DFT results

compound & space group & case & theory & remark & result & measured \\
\hline
W3Pt & Pm-3m & - & DFT-PBE & - & density of states within about 0.2 eV of the Fermi level 0.743 states/eV per atom; mean Fermi velocity 6.278 10⁵ m/s & - \\
Nb3Rh & Pm-3n & -1.5% uniaxial strain along [110] & PET-OMAD-S (machine-learned potential) & - & energy relative to the unstrained cell 2.079 meV/atom; uniaxial stress, positive in tension -2.685 GPa & - \\
rhombohedral BaTiO3 & - & at 5 GPa & DFT-PBE & - & change in volume -4.459 % & - \\
Pb2SnHfO6 & R3m & - & PET-MAD-S 1.6 (machine-learned potential) & - & volume 14 Å³ per atom & - \\
GdRh6Si4 & P-6m2 & - & PBE+U & - & lattice constant a 7.034 Å; lattice constant c 3.784 Å & - \\
TaMoN & I-4m2, #119 & - & DFT-r2SCAN & - & density 12.80 g/cm³; mean distance to the nearest neighbour 2.139 Å; lattice constant a 4.337 Å; lattice constant c 8.028 Å; mean distance from the Ta site to its 3 nearest neighbours 2.148 Å & - \\
MgCdZn2Te4 & Cm & - & HSE06@PBE & - & calculated band gap 2.1 eV & - \\
LiBGeO4 & I-4 & - & DFT-r2SCAN & - & volume 10 Å³ per atom & volume 9.99 Å³/atom (diffraction) \\
MnSeO4 & Cmcm, #63 & - & PBE+U & not the ground state & net moment 0.8 μB per atom & - \\
YAl3O6 & C2/m, #12 & - & DFT (LDA) & doubtful & hole mass (harmonic mean over directions) 1.774 m_e & - \\
beta-Sn-type InSb & - & - & DFT-PBEsol & - & volume 26 Å³ per atom & InSb (F-43m): volume 33.98 Å³/atom (diffraction) \\
ZnGeN2 & R-3m, #166 & - & DFT-PBE & - & hole mass (harmonic mean over directions) 0.641 m_e; shear modulus (Hill average) 111.3 GPa; Young's modulus (Hill average) 280.5 GPa; elastic constant C11 399.3 GPa; elastic constant C12 109.5 GPa & - \\
VO2(R) & - & - & DFT-PBEsol & - & volume 10 Å³ per atom & volume 9.77 Å³/atom (diffraction) \\
In2Al2N3P & Pmm2 & +0.75% biaxial strain in the (001) plane & DFT (LDA) & - & density of states within about 0.2 eV of the Fermi level 0.073 states/eV per atom & - \\
In4Se3S & P3m1, #156 & - & PBE+D4 & - & calculated band gap 0.4 eV & - \\
AlSbP2Br2 & P2/m, #10 & - & PET-MAD-S 1.6 (machine-learned potential) & - & shear modulus (Hill average) 23.94 GPa; Young's modulus (Hill average) 60.30 GPa & - \\
Hg2AsF & R3m, #160 & - & DFT-r2SCAN & - & density of states within about 0.2 eV of the Fermi level 0.221 states/eV per atom; mean Fermi velocity 4.848 10⁵ m/s & - \\
SnAlS2F & P4/mmm, #123 & - & PET-MAD-S 1.6 (machine-learned potential) & - & volume 17 Å³ per atom & - \\
cubic LaAlO3 & Pm-3m, #221 & +2.4% biaxial strain in the (111) plane & DFT-PBEsol & - & energy relative to the unstrained cell 16.74 meV/atom; mean in-plane stress, positive in tension 10.31 GPa & - \\
InAlN2 & R-3m, #166 & - & SCAN & - & calculated smallest direct gap 2.863 eV & Al0.5In0.5N (alloy, wurtzite, P63mc): optical gap 2.56 eV (film, sputtered on sapphire, degenerate n-type 10^20-10^21 cm-3, Burstein-Moss shifted) \\
altaite (PbTe) & - & - & DFT-HSE06 & - & calculated smallest direct gap 1.232 eV & smallest direct gap 0.32 eV (rocksalt, 300 K) \\
LuMn3Ni4O12 & Im-3, #204 & - & DFT-r2SCAN & - & net moment 0.8 μB per atom & - \\
Li2ScAsS4 & C2/m, #12 & - & DFT-r2SCAN & - & density 3.046 g/cm³; mean distance to the nearest neighbour 2.575 Å; lattice constant a 12.31 Å; lattice constant b 3.675 Å; lattice constant c 6.413 Å; β of the conventional cell 100.1 ° & - \\
AgIn & C2/m, #12 & - & DFT-r2SCAN & - & density of states within about 0.2 eV of the Fermi level 0.303 states/eV per atom; mean Fermi velocity 12.73 10⁵ m/s & - \\
TiSnS4 & P3m1, #156 & -2.25% uniaxial strain along [11-20] & GW (G0W0@PBE) & - & calculated smallest direct gap 1.433 eV & - \\
HfZrNb2N4 & Pmm2, #25 & - & DFT-PBEsol & - & lattice constant a 3.034 Å; lattice constant b 5.504 Å; lattice constant c 5.257 Å; density 9.677 g/cm³; mean distance to the nearest neighbour 2.209 Å & - \\
Ag5InSn2 & Pmm2 & at 1 GPa & DFT-PBE & - & lattice constant a 4.859 Å; lattice constant b 6.322 Å; lattice constant c 5.281 Å; density 9.127 g/cm³; mean distance to the nearest neighbour 2.982 Å; shortest distance from In to its first shell of neighbours 2.981 Å & - \\
SrSnPb2 & P4/mmm, #123 & - & PBE+D3(BJ) & - & volume 31 Å³ per atom & - \\
Cd8S7Se & P3m1, #156 & - & HSE06@PBE & - & calculated band gap 1.7 eV & - \\
VW2N3 & R32, #155 & R32 order with 67% unlike pairs & DFT (LDA) & - & lattice constant a 4.836 Å; lattice constant c 8.268 Å; density 13.70 g/cm³; mean distance to the nearest neighbour 2.108 Å & - \\
GeSe2 & - & two-dimensional crystal & DFT-PBEsol & - & ionization potential 4.7 eV & - \\
NbMo & Cmmm, #65 & - & DFT-PBEsol & - & density of states within about 0.2 eV of the Fermi level 0.615 states/eV per atom; mean Fermi velocity 7.810 10⁵ m/s & - \\